Simulation summary

V3CuN (#221) by PET-OMat-S (machine-learned potential) -> B0 211 GPa
C5FeO5 (C2/c), +2% biaxial strain in the (001) plane by HSE06+D3 -> computed direct band gap 4.944 eV, energy relative to the unstrained structure 0.278 meV atom⁻¹, average in-plane stress (tensile positive) 0.235 GPa
Nb3Pt2 (I4/mmm) by r2SCAN+SOC -> D(E) averaged from about 0.2 eV below to about 0.2 eV above EF 0.742 states/eV per atom
AuAg2Sn4 (#12), +1.5% (001) biaxial strain by GGA-PBEsol -> volume per atom 23.1 Å^3/atom
Ni3Co4Al (#123), using the Ti3Co4Al cell parameters by MS0 -> D(E) averaged from about 0.2 eV below to about 0.2 eV above EF 0.459 states/eV per atom, spin polarization P close to the Fermi level -25.63 %, maximum spin magnetic moment on a single atom 1.803 μ_B
Mo4NiGaS8 (F-43m) by r²SCAN -> volume per atom 17.3 Å^3/atom
TiRu2Al5 (Cm) by GGA-PBEsol -> volume per atom 14.8 Å^3/atom
stannite Cu2HgGeS4 (#121) by r2SCAN+D3(BJ)+SOC -> volume per atom 19.5 Å^3/atom [expt.: volume = 19.84 Å³/atom (diffraction)]
kotulskite (PdTe) (#194) by optB88-vdW -> B0 92 GPa
ordered InTe0.5Se0.5 (#156) by r2SCAN+rVV10 -> hole effective mass (harmonic mean over directions) 0.158 m₀
ordered Cd0.8Hg0.2O (#87) by r²SCAN -> volume per atom 13.5 Å^3/atom
ScNbCN (#187) by TPSS (remark: doubtful: it includes the strain energy of another functional's geometry) -> ΔEf -1.18 eV per atom